Computed values

| compound | space group | case | method | remark | result | expt. |
|---|---|---|---|---|---|---|
| Al₂Se₄Sr | Cccm | - | vdW-DF-cx | - | computed minimum direct energy gap 3.137 eV | - |
| NiW₃ | Pm-3m | - | DFT (PBEsol) | without LO-TO splitting | top zone-centre optical mode 227 cm^-1 | - |
| anatase-type O₂Sn | - | (001) biaxial strain, ε = +2.4% | PBE+D3 | - | electron band mass 0.24 m0 | unstrained O2Sn (P42/mnm): electron mass = 0.3 m_e (density-of-states) |
| GeHfSiV | Pmm2 | - | BLYP | - | mean atomic volume 17.3 Å³/atom | - |
| Cs₃NbO₈ | I-42m | - | DFT (PBE) | - | D_calc 4.269 g/cm^3; ⟨d_NN⟩ 1.926 angstrom; unit-cell parameter a 7.511 angstrom; unit-cell edge length c 8.544 angstrom; mean distance between the Cs site and its first-shell neighbors 3.281 angstrom | a = 7.395 Å (powder X-ray diffraction) |
| ordered WSe₀.₂₅S₁.₇₅ | R3m | (0001) biaxial strain, ε = +1% | PBE+D3(BJ) | - | lattice strain Δd/d_0 of the (0001) planes -0.509 % | - |
| CoIrMnSi | F-43m | - | MACE-MPA-0 (machine-learned potential) | - | lowest optical phonon frequency at Γ (imaginary shown as negative) 170.3 cm^-1 | - |
| BiSb₃Te₆ | - | isolated sheet, biaxial in-plane strain ε = +1% | HSEsol | - | computed minimum direct energy gap 1.247 eV | - |